formula & space group & system & functional & V/N [Å³/atom] & experimental value \\
\hline
rutile GeO2 & P42/mnm & - & LDA & 9.2 & volume 9.23 Å³/atom (diffraction) \\
Al2PAs & Pmc2_1 & +1% axial strain in the [100] direction & GFN1-xTB (tight binding) & 21.5 & - \\
SrIrO6I & P312 & - & HSE06 & 14.1 & - \\
CsRbAuCl & F-43m & - & OFR2 & 33.7 & - \\
Sc3AlN4 & Pm-3m & at 15 GPa & WC & 10.0 & - \\
Ag2GeS3 & Cc & - & HSE06 & 22.6 & Ag2GeS3 (Cmc21): volume 22.06 Å³/atom (diffraction) \\
Mg5ZnO6 & P-3m1 & at 10 GPa & PBEsol+D3 & 8.8 & - \\
Ba2Cd2Au4ZnAg & C222 & - & PBEsol & 23.7 & - \\
Zr2N & I41/amd & +1.5% biaxial strain in the (001) plane & r2SCAN & 16.7 & - \\
ZnLi3 & Pm-3m & - & PBEsol & 16.1 & - \\
Cs2Be2PAs & P-6m2 & - & rSCAN & 25.4 & - \\
cristobalite-type PNO & I2_12_12_1 & - & r2SCAN & 12.4 & - \\